DFT results

formula, space group, system, theory, remark, result, experiment
NpRh2Ge2, "I4/mmm, tetragonal", -, r2SCAN-L, -, average DOS within approximately ±0.4 eV of the Fermi level 0.774 states/eV per atom; DOS spin polarization near EF 37.95 %; maximum atom-resolved spin moment 3.913 μ_B, -
Zr4PtGa3, "Pmm2, orthorhombic", "point defect Au_Pt, 1/4 substitution", r2SCAN+SOC, doubtful: it includes the strain energy of another functional's geometry, substitution energy E_sub 1.03 eV, -
Co4N, Pm-3m, "C substituting for N, 1 in 8", LDA, -, average DOS within approximately ±0.4 eV of the Fermi level 1.357 states/eV per atom; DOS spin polarization near EF -63.67 %; total magnetic moment per cell 47.68 μ_B; maximum atom-resolved spin moment 1.877 μ_B, -
U2Cu2As3O, "P4/nmm, tetragonal", -, GGA-PBEsol, -, a-axis length 3.854 Å; cell length c 17.63 Å, "a = 3.911, c = 17.916 Å"
CsKAgSb, "Ama2, orthorhombic", "point defect Cu_i^{0}, 32 atoms per supercell, pure elements as reference", GGA-PBEsol, doubtful, E_form 1.77 eV, -
Lu4Hf3O12, "P-1, triclinic", -, HSE, -, computed smallest direct gap 6.178 eV, -
Ir21AlCd2, "Immm, orthorhombic", -, GFN1-xTB (tight binding), doubtful: it includes the strain energy of another functional's geometry, enthalpy of mixing ΔH_mix from the Fm-3m end members Ir7Cd and Ir7Al 14.28 meV/atom, -
In3GaAl2As6, "Cm, monoclinic", -, OFR2, -, computed max. energy gap near EF 0.550 eV; computed occupied-unoccupied gap 0.550 eV, -
TiPtTe4, P-3m1, "neutral Ti vacancy, 24-atom cell", HSE06+D3(BJ), -, average DOS within approximately ±0.4 eV of the Fermi level 0.322 states/eV per atom, -
(100) YPt3As surface, "I4mm, tetragonal", 8.0 Å thick film, MS-B86bl, doubtful: it includes the strain energy of another functional's geometry, surface energy γ 1.43 J/m^2, -
Cs2CaCl2I2, "I4/mmm, tetragonal", "point defect Te_Cl, 1/10 substitution", DD-r2SCANH, doubtful, computed max. energy gap near EF 3.200 eV, -
Zr2N2Te, "P-3m1, trigonal", "point defect Ta_Zr, 1/12 substitution", r²SCAN, -, a-axis length 3.693 Å; cell length c 7.049 Å; mean dopant-site bond length (CN = 4) 2.048 Å; atomic volume change ΔΩ/Ω0 -0.785 %, -
Ca2ZnO3, "Cmc2_1, orthorhombic", "point defect Br_O (4-fold site), 1/24 substitution", LDA, -, computed max. energy gap near EF 2.315 eV; computed occupied-unoccupied gap 0.000 eV, -
Zr3Se2Te4, P-3m1, "Ta substituting for Zr (next to 6 Te), 1 in 12", HSE06+D3(BJ), -, substitution energy E_sub 1.96 eV, -
PdPtSn, "P2_1/m, monoclinic", -, r²SCAN, -, a-axis length 4.076 Å; lattice parameter b 3.907 Å; cell length c 6.690 Å; calculated density 13.25 g/cc; average distance from each atom to its closest neighbor 2.670 Å; average bond length from Pd to its 11 closest atoms 2.932 Å, -
Nb4FeP, "P4/mcc, tetragonal", -, HSE, -, average DOS within approximately ±0.4 eV of the Fermi level 0.635 states/eV per atom, -